First-principles data

We ran GW (G0W0@PBEsol) on Ruddlesden-Popper Ba2ZrO4 and found that its calculated minimum direct energy gap is 4.893 eV.
When Sc2S2Se (Immm) is calculated with SCAN, the calculated minimum direct energy gap is 1.960 eV.
When CdAt2 (R-3m) is calculated with Hartree-Fock+SOC, the calculated minimum direct energy gap is 6.889 eV.
When B4P3Sb (P3m1) (uniaxial [1-100] strain of +1%, laterally clamped) is calculated with r2SCAN+rVV10 (remark: doubtful: the gap is so narrow that the bands may be crossed or inverted), the calculated minimum direct energy gap is 1.265 eV.
When wurtzite GaP (P63mc) (-2.25% biaxial strain in the (11-20) plane, other dimensions held) is calculated with HSE06, the calculated minimum direct energy gap is 2.132 eV. When GaP (P63mc) is measured, the band gap is 2.19 eV (nanostructure, film, 10 K, photoluminescence excitation).
When SrThCl6 (R-3) ([11-20], [0001] shear strain component = +2.25%) is calculated with HSE06 (remark: doubtful: the k-points may have missed a band edge, or a crossing of bands), the calculated minimum direct energy gap is 6.682 eV.
When ZnSc2ZrN4 (I-4) is calculated with GW (G0W0@HSE06), the calculated minimum direct energy gap is 4.094 eV.
When Ga2AlBP4 (R3m) is calculated with r2SCAN, the calculated minimum direct energy gap is 1.130 eV.
We ran WC on YSc2GaN4 (Cmmm) (biaxially strained by -0.8% in the (001) plane) and found that its calculated minimum direct energy gap is 0.397 eV.
When Cd4ZnSTe4 (R3m) is calculated with HSE06, the calculated minimum direct energy gap is 1.175 eV.
When Ca2Cu4Te3Se (Cm) (under an applied pressure of 1.5 GPa) is calculated with DD-r2SCANH, the calculated minimum direct energy gap is 1.733 eV.
We ran r2SCAN+SOC on CaIn2PbBr6 (R3) (+3% strain applied along the [0001] axis) and found that its calculated minimum direct energy gap is 2.769 eV.
When SiAsH (P3m1) (on the lattice of SiPH) is calculated with TASK, the calculated minimum direct energy gap is 4.465 eV.
When MgSc2O4 (Fd-3m) is calculated with r2SCAN, the calculated minimum direct energy gap is 4.455 eV.
When SrV2O6 (C2/m) (+0.8% biaxial strain in the (010) plane) is calculated with r2SCAN0, the calculated minimum direct energy gap is 5.194 eV.
We ran r2SCAN on scandium niobate (C2/m) and found that its calculated minimum direct energy gap is 4.211 eV. When ScNbO4 (monoclinic wolframite-type, P2/c) is measured, the band gap is 4.8 eV (powder, UV-vis diffuse reflectance).